{"formula": "GeSi₅N₈", "sg": "Pm", "case": "-1% biaxial strain in the (010) plane", "xc": "PET-OMAD-S (machine-learned potential)", "V/N [Å3/atom]": 10.6}
{"formula": "TaNbC2", "sg": "P-6m2", "xc": "LDA", "V/N [Å3/atom]": 12.7}
{"formula": "K₂SbNbO₆", "sg": "P4/mmm", "case": "-1.6% biaxial strain in the (001) plane", "xc": "PBEsol", "V/N [Å3/atom]": 12.3}
{"formula": "CoNiCuAl", "sg": "F4̄3m", "xc": "r²SCAN", "remark": "not the ground state; doubtful", "V/N [Å3/atom]": 11.7}
{"formula": "zinc-blende ZnSe", "sg": "F-43m", "case": "+1.5% biaxial strain in the (001) plane", "xc": "PBE", "V/N [Å3/atom]": 24.4, "observed": "unstrained ZnSe (F-43m): volume = 22.76 Å³/atom (diffraction)"}
{"formula": "Na₂CuCl₃", "sg": "P3̄m1", "case": "at 3 GPa", "xc": "PBEsol", "V/N [Å3/atom]": 18.2}
{"formula": "KNaGeF6", "sg": "F-43m", "case": "-1% biaxial strain in the (001) plane", "xc": "PBE", "V/N [Å3/atom]": 15.6}
{"formula": "Ta₁₀Ge₃Si₃", "sg": "Fmm2", "xc": "PBE", "V/N [Å3/atom]": 16.4}
{"formula": "manganese monotelluride (MnTe)", "sg": "P6₃/mmc", "case": "at 6 GPa", "xc": "LDA", "V/N [Å3/atom]": 19.3, "observed": "MnTe (P63/mmc) at ambient pressure: volume = 25.20 Å³/atom (diffraction)"}
{"formula": "Fe", "sg": "I4/mmm", "xc": "PBE", "V/N [Å3/atom]": 10.8, "observed": "Fe (Im-3m): volume = 11.84 Å³/atom (diffraction)"}
{"formula": "B2 MgAg", "xc": "LAK", "V/N [Å3/atom]": 19.1, "observed": "volume = 18.16 Å³/atom (diffraction)"}
{"formula": "Th₃Ge₂", "sg": "P4/mbm", "case": "-1.5% biaxial strain in the (001) plane", "xc": "r²SCAN", "V/N [Å3/atom]": 26.2, "observed": "unstrained Th3Ge2 (P4/mbm): volume = 26.51 Å³/atom (diffraction)"}
{"formula": "C54 TiSi2", "sg": "Fddd", "case": "+2.25% biaxial strain in the (001) plane", "xc": "WC", "V/N [Å3/atom]": 14.5, "observed": "unstrained TiSi2 (Fddd): volume = 14.14 Å³/atom (diffraction)"}
{"formula": "cadmium tin diarsenide (CdSnAs₂)", "sg": "R3m", "xc": "PBE+D3(BJ)", "V/N [Å3/atom]": 28.3}
{"formula": "SnGeS₂", "sg": "Cm", "case": "-1.5% biaxial strain in the (001) plane", "xc": "MACE-MPA-0 (machine-learned potential)", "V/N [Å3/atom]": 23.1}
{"formula": "rock-salt CaS", "sg": "Fm-3m", "case": "-1% uniaxial strain along [001]", "xc": "PET-OMAD-S (machine-learned potential)", "V/N [Å3/atom]": 22.2, "observed": "unstrained CaS (Fm-3m): volume = 23.03 Å³/atom (diffraction)"}
{"formula": "chalcopyrite CGSe", "xc": "PET-MAD-S 1.6+D3(BJ) (machine-learned potential)", "V/N [Å3/atom]": 21.5, "observed": "volume = 21.76 Å³/atom (293 K, diffraction)"}
{"formula": "CaZn₄Cu", "sg": "Cmmm", "case": "+0.75% biaxial strain in the (001) plane", "xc": "PET-MAD-S 1.6 (machine-learned potential)", "V/N [Å3/atom]": 16.6}
{"formula": "Ge3Si", "sg": "P3m1", "case": "-2.25% biaxial strain in the (0001) plane", "xc": "PBEsol", "V/N [Å3/atom]": 21.3}
{"formula": "Fe2CoPd", "sg": "P4/mmm", "xc": "PBEsol", "V/N [Å3/atom]": 12.1}
{"formula": "Zr3Ni3Sb4", "sg": "I-43d", "case": "at 5 GPa", "xc": "r²SCAN", "V/N [Å3/atom]": 18.1, "observed": "Zr3Ni3Sb4 (I-43d) at ambient pressure: volume = 18.60 Å³/atom (295 K, diffraction)"}
{"formula": "InGa3Se2S2", "sg": "P3m1", "case": "-2.25% biaxial strain in the (0001) plane", "xc": "PBE+D4", "V/N [Å3/atom]": 23.1}
{"formula": "Re₂WMoTe₈", "sg": "Pm", "case": "at 3 GPa", "xc": "r2SCAN+rVV10", "V/N [Å3/atom]": 24.3}
{"formula": "L12 scandium trialuminide", "xc": "vdW-DF-cx", "V/N [Å3/atom]": 17.2}
{"formula": "Fe₈Co₇Ni", "sg": "P4/mmm", "xc": "PBE", "V/N [Å3/atom]": 11.5}
{"formula": "Bi3Se4Br", "sg": "C2/m", "case": "-1.6% uniaxial strain along [010]", "xc": "SevenNet-l3i5+D3(BJ) (machine-learned potential)", "V/N [Å3/atom]": 28.1}
{"formula": "NbMo", "sg": "Cmm2", "xc": "PET-OMAD-S (machine-learned potential)", "V/N [Å3/atom]": 16.3}
{"formula": "LiIrIn2", "sg": "Fm-3m", "xc": "r²SCAN", "V/N [Å3/atom]": 17.1, "observed": "volume = 16.88 Å³/atom (diffraction)"}
{"formula": "Cd4HfSnO8", "sg": "P2/m", "case": "at 2.5 GPa", "xc": "PBE", "V/N [Å3/atom]": 13.1}
{"formula": "TaVN₂", "sg": "P6̄", "case": "at 3 GPa", "xc": "PBE", "V/N [Å3/atom]": 10.4}
{"formula": "hexagonal H₄NF", "xc": "r2SCAN+D4", "V/N [Å3/atom]": 10.1, "observed": "volume = 10.17 Å³/atom (diffraction)"}
{"formula": "Hf2Ag", "sg": "I4/mmm", "xc": "LDA", "V/N [Å3/atom]": 19.1}